Task: estimate the r2SCAN+rVV10 fit to orders, Monte Carlo result for CsNiI3 (space group Pm-3m).
Answer: Néel temperature from energy mapping 579 K

Q: What does r2SCAN+U fit to orders, Monte Carlo give for rock salt MnO (transition: Néel)?
A: The Néel temperature from energy mapping is 94 K.
Experiment gives MnO (Fm-3m) a Néel temperature of 116 K (rock-salt, neutron diffraction).

Q: What does r2SCAN+U fit to orders, Monte Carlo give for TlCoF3 (space group Pm-3m)?
A: The Néel temperature from energy mapping is 110 K.
Experimentally, it has a Néel temperature of 94 K.

Task: estimate the r2SCAN+U fit to orders, Monte Carlo result for KCoO2 (space group I-42d) (transition: Néel).
Answer: Néel temperature from energy mapping 678 K

Q: What does r2SCAN+rVV10 fit to orders, Monte Carlo give for RbMn2CuAs2 (space group I4/mmm) (transition: Néel)?
A: The Néel temperature from energy mapping is 693 K.

Q: What does r2SCAN+U fit to orders, Monte Carlo give for RbFe2F7 (space group Pmc21) (transition: Néel)?
A: The Néel temperature from energy mapping is 264 K.

Q: What does r2SCAN+U fit to orders, Monte Carlo give for Ba2Fe4Cr2O11 (space group C2) (transition: Néel)?
A: The Néel temperature from energy mapping is 580 K.

Task: estimate the r2SCAN+rVV10 fit to orders, Monte Carlo result for NaVCl3 (space group Pnma) (transition: Néel).
Answer: Néel temperature from energy mapping 12 K

Q: What does r2SCAN+U fit to orders, Monte Carlo give for Ni2Mn3O8 (space group P63mc) (transition: Néel)?
A: The Néel temperature from energy mapping is 129 K.

Q: What does r2SCAN+U fit to orders, Monte Carlo give for SrNi2F6 (space group I-42m) (transition: Néel)?
A: The Néel temperature from energy mapping is 168 K.

Q: What does r2SCAN+U fit to orders, Monte Carlo give for ilmenite-type NiTiO3 (transition: Néel)?
A: The Néel temperature from energy mapping is 13 K.
Experiment gives it a Néel temperature of 23.2 K (ilmenite).

Task: estimate the r2SCAN+U+rVV10 fit to orders, Monte Carlo result for AgFeOBr2 (space group P21/c) (transition: Néel).
Answer: Néel temperature from energy mapping 206 K

Q: What does r2SCAN fit to orders, Monte Carlo give for Fe2S3 (space group R-3c) (transition: Néel)?
A: The Néel temperature from energy mapping is 1319 K.

Task: estimate the r2SCAN+U fit to orders, Monte Carlo result for RbFeF4 (space group P4/mbm).
Answer: Néel temperature from energy mapping 183 K
Measurements on RbFeF4 (phase not stated) find a Néel temperature of 133 K (single crystal, Mössbauer spectroscopy).

Q: What does r2SCAN+U fit to orders, Monte Carlo give for CsFe2F7 (space group Pmc21) (transition: Néel)?
A: The Néel temperature from energy mapping is 271 K.

Q: What does r2SCAN+U fit to orders, Monte Carlo give for CsFe3O4 (space group I-42d) (transition: Néel)?
A: The Néel temperature from energy mapping is 407 K.

Q: What does r2SCAN+U fit to orders, Monte Carlo give for CsCoF4 (space group P4/mbm)?
A: The Néel temperature from energy mapping is 218 K.

Task: estimate the r2SCAN+U+rVV10 fit to orders, Monte Carlo result for MnCl2 (space group Pnnm).
Answer: Néel temperature from energy mapping 105 K
In experiments on MnCl2 (R-3m), the Néel temperature is 2 K.

Q: What does r2SCAN+U fit to orders, Monte Carlo give for 6H-SrMnO3 (space group P63/mmc) (transition: Néel)?
A: The Néel temperature from energy mapping is 129 K.
Experiment gives it a Néel temperature of 235 K (by magnetic susceptibility).

Q: What does r2SCAN+rVV10 fit to orders, Monte Carlo give for LiFeScS3 (space group P6322) (transition: Néel)?
A: The Néel temperature from energy mapping is 205 K.

Task: estimate the r2SCAN+U fit to orders, Monte Carlo result for CoF3 (space group I4/mcm) (transition: Néel).
Answer: Néel temperature from energy mapping 552 K
In experiments on CoF3 (R-3c), the Néel temperature is 460 K.

Q: What does r2SCAN+U+rVV10 fit to orders, Monte Carlo give for SrMn2O4 (space group Ama2) (transition: Néel)?
A: The Néel temperature from energy mapping is 68 K.

Task: estimate the r2SCAN+U fit to orders, Monte Carlo result for Cs2CoPdF6 (space group P4/mmm).
Answer: Néel temperature from energy mapping 382 K

Task: estimate the r2SCAN+U fit to orders, Monte Carlo result for cubic RbNiF3.
Answer: Néel temperature from energy mapping 169 K